Nb2TaN3 (P-6m2) / GGA-PBEsol / cell volume per atom: 11 Å³/atom
Ca4TeSe3 (Pm-3m) / PET-OMAD-S (machine-learned potential) / cell volume per atom: 27 Å³/atom
hexagonal trisodium antimonide (P63/mmc) / GGA-PBEsol / cell volume per atom: 29 Å³/atom; vs experimental value: volume = 29.48 Å³/atom (diffraction)
zinc-blende boron monophosphide (F-43m) / GGA-PBEsol / cell volume per atom: 12 Å³/atom; vs experimental value: volume = 11.68 Å³/atom (diffraction)
fluorite-type Ga2Pt (Fm-3m), -1% biaxial strain in the (110) plane / GGA-PBEsol / cell volume per atom: 17 Å³/atom; vs experimental value: unstrained Ga2Pt (Fm-3m): volume = 17.21 Å³/atom (diffraction)
GaAl2N3 (Immm) / GGA-PBEsol / cell volume per atom: 9 Å³/atom
Al5Cu (P4/mmm) / EAM (force field) / cell volume per atom: 16 Å³/atom
TaZrC2 (P4/mmm), 1 + 1 superlattice / GGA-PBE / cell volume per atom: 12 Å³/atom
TiGe3 (I4/mmm) / r²SCAN / cell volume per atom: 17 Å³/atom
L12 scandium trialuminide, at 2.5 GPa / PET-MAD-S 1.6 (machine-learned potential) / cell volume per atom: 17 Å³/atom
zinc-blende ZnS (F-43m) / AM05 / cell volume per atom: 19 Å³/atom; vs experimental value: volume = 19.84 Å³/atom (diffraction)
fluorite-type cobalt disilicide (Fm-3m) / PET-OMAD-S (machine-learned potential) / cell volume per atom: 12 Å³/atom; vs experimental value: volume = 12.87 Å³/atom (diffraction)
Ba4SeS3 (Pm-3m) / PET-OMAD-S (machine-learned potential) / cell volume per atom: 33 Å³/atom
NbW3 (Pm-3m) / r²SCAN / cell volume per atom: 17 Å³/atom
B2 TiOs (Pm-3m) / GGA-PBEsol / cell volume per atom: 14 Å³/atom; vs experimental value: volume = 14.61 Å³/atom (diffraction)
Ti2CS MAX phase, -1% biaxial strain in the (0001) plane / PW91 / cell volume per atom: 12 Å³/atom; vs experimental value: unstrained Ti2CS (P63/mmc): volume = 12.49 Å³/atom (diffraction)
Li8Se3O (Pm-3m) / GGA-PBE / cell volume per atom: 15 Å³/atom
pyrite-type ruthenium diselenide, at 1.5 GPa / PET-OMAD-S (machine-learned potential) / cell volume per atom: 17 Å³/atom; vs experimental value: RuSe2 (Pa-3) at ambient pressure: volume = 17.42 Å³/atom (diffraction)
Ag (Fm-3m) / GGA-PBEsol / cell volume per atom: 17 Å³/atom; vs experimental value: volume = 17.05 Å³/atom (293 K, diffraction)
Zn2SSe (P3m1) / PET-OMAD-S (machine-learned potential) / cell volume per atom: 21 Å³/atom
nickeline (NiAs) (P63/mmc), at 8 GPa / GGA-PBEsol / cell volume per atom: 13 Å³/atom; vs experimental value: NiAs (P63/mmc) at ambient pressure: volume = 14.07 Å³/atom (diffraction)
CuAu-ordered GaInP2 (P-4m2), +2% biaxial strain in the (001) plane / MACE-MPA-0 (machine-learned potential) / cell volume per atom: 24 Å³/atom
BeO (P42/mnm) / SevenNet-l3i5 (machine-learned potential) / cell volume per atom: 7 Å³/atom; vs experimental value: volume = 6.97 Å³/atom (diffraction)
MoNbN2 (Imm2) / r²SCAN / cell volume per atom: 10 Å³/atom